HgZnS2 (Pna21), +2% biaxial strain in the (001) plane, other dimensions held
functional: HSE06 hybrid DFT
remark: without LO-TO splitting
highest zone-center phonon: 305 cm-1

CrSiTe3 (R-3), +2.4% uniaxial strain along [1-100], other dimensions held
functional: r2SCAN+rVV10
largest spin moment on one atom: 3.340 μB
measured: unstrained CrSiTe3 (layered rhombohedral, R-3): ordered moment 2.86 μB (single crystal, for Cr, 2 K, dc magnetization)